Crystal	Method	Average volume per atom [Å^3/atom]	measured
wurtzite boron nitride	DFT-PBE	6.0	BN (F-43m): volume = 5.91 Å³/atom (diffraction)